Within GGA-PBEsol, Zn2SeTe in Pmn21, no. 31 (ordering with Pm symmetry, 50% of pairs unlike) is found to have a density of 5.593 g/cm^3 and an average nearest-neighbour interatomic distance of 2.484 angstrom. Within GGA-PBEsol, Ti2SrCaO6 in Amm2, no. 38 ((001) in-plane biaxial strain of -3%, no out-of-plane cell relaxation) is found to have a hole effective mass (harmonic mean over directions) of 1.188 m_e, an energy difference ΔE with respect to the unstrained lattice of 30.14 meV per atom and an avg. in-plane stress (+ = tension) of -14.85 GPa. Within r2SCAN+rVV10, HfVTi2O8 in Cmmm (+1.6% uniaxial strain along [100]) (remark: doubtful) is found to have a density of states within about 0.4 eV of the Fermi energy of 0.230 states/eV per atom and a spin polarization around the Fermi energy of 99.58 %. LiAsSe2 in R-3m, no. 166 was studied in r²SCAN, where its mean atomic volume equals 20.6 Å³ per atom. In the lab, LiAsSe2 (Cc) shows a volume of 21.74 Å³/atom (100 K, diffraction). SnNbTe4 in P-3m1, no. 164 was studied in PBE+D3(BJ), where its mean atomic volume equals 27.6 Å³ per atom. NbTaN2 in Imm2, no. 44 was studied in HSE, where its calculated Eg^dir equals 1.113 eV. GaIn3Ag3Au in Amm2, no. 38 (ε_biax = -3% in the (010) plane) was studied in GGA-PBE, where its cell parameter a equals 5.069 angstrom, its length of lattice vector b equals 6.591 angstrom, its unit-cell parameter c equals 9.723 angstrom, its density equals 9.556 g/cm^3, its average nearest-neighbour interatomic distance equals 2.894 angstrom and its shortest Au–neighbor distance in the first coordination shell equals 2.885 angstrom. CaCl2-type CaBr2 in Pnnm (+1% uniaxial strain along [010], other dimensions held) was studied in GGA-PBEsol, where its average nearest-neighbour interatomic distance equals 2.874 angstrom, its shortest Ca–neighbor distance in the first coordination shell equals 2.874 angstrom and its largest Ca–ligand distance in the first coordination shell equals 2.901 angstrom. Within GGA-PBEsol, Ag2I3 in R-3c, no. 167 is found to have a mean atomic volume of 30.4 Å³ per atom. Within SevenNet-l3i5+D3(BJ) (machine-learned potential), Al6Mg4O12S in I-43m, no. 217 is found to have a mean atomic volume of 13.7 Å³ per atom. Within GGA-PBEsol, aluminum nitride (-0.8% axial strain in the [11-20] direction) is found to have an average strain perpendicular to the loading direction of 0.202 %. Within GGA-PBEsol, NiVSi in F-43m, no. 216 (lattice fixed to that of TaNiSi) (remark: without LO-TO splitting) is found to have an ω_max(Γ) of 277 1/cm. Within GGA-PBEsol, wurtzite GaSb in P63mc (-1% uniaxial strain along [11-20]) (remark: without LO-TO splitting) is found to have an ω_max(Γ) of 223 1/cm. Experiment gives GaSb (F-43m) a highest zone-centre phonon of 226 cm⁻¹ (by Raman scattering, on a bulk sample). Within GGA-PBE, CoTi5Sb2 in I4/mcm, no. 140 (ε_biax = -1.5% in the (100) plane) is found to have a unit-cell parameter c of 4.991 angstrom, a density of 6.579 g/cm^3, an average nearest-neighbour interatomic distance of 2.586 angstrom, a shortest Co–neighbor distance in the first coordination shell of 2.495 angstrom, a largest Co–ligand distance in the first coordination shell of 2.564 angstrom and a strain along the (100) plane normal of 1.246 %. Within r²SCAN, α-titanium (uniaxial strain ∥ [11-20]: +4.5%, transverse dimensions constant) is found to have a density of states within about 0.2 eV of the Fermi energy of 0.965 states/eV per atom and an average Fermi velocity of 3.072 10⁵ m/s. LaCa2 in Fd-3m, no. 227 was studied in PET-OMAD-S (machine-learned potential), where its formation energy per atom equals 0.31 eV/atom.